Simulation summary

triclinic copper vanadium oxide CuV2O6 (space group No. 2) (+1% uniaxial strain along [001]) was studied in r2SCAN, where its mean atomic volume equals 12 A^3/atom. FeCoNi3 (space group R3m) (at 8 GPa) was studied in r2SCAN, where its mean atomic volume equals 10 A^3/atom. Na2CdPbO4 (space group P2/m) was studied in WC, where its mean atomic volume equals 13 A^3/atom. cubic Cu3PO4 (space group No. 215) was studied in r2SCAN, where its mean atomic volume equals 11 A^3/atom. monoclinic hafnium oxide Hf2O3 (space group No. 12) was studied in r2SCAN, where its mean atomic volume equals 13 A^3/atom. hexagonal YTlSeTe (space group No. 187) was studied in B3LYP, where its mean atomic volume equals 34 A^3/atom. LaFe4Al8 (space group I4/mmm) (-0.75% biaxial strain in the (001) plane) was studied in SevenNet-l3i5 (machine-learned potential), where its mean atomic volume equals 15 A^3/atom. tetragonal lead oxide PbO2 (space group No. 141) (+1% biaxial strain in the (100) plane) was studied in optPBE-vdW, where its mean atomic volume equals 17 A^3/atom. Measurements on unstrained PbO2 (P42/mnm) find a volume of 13.88 Å³/atom (diffraction).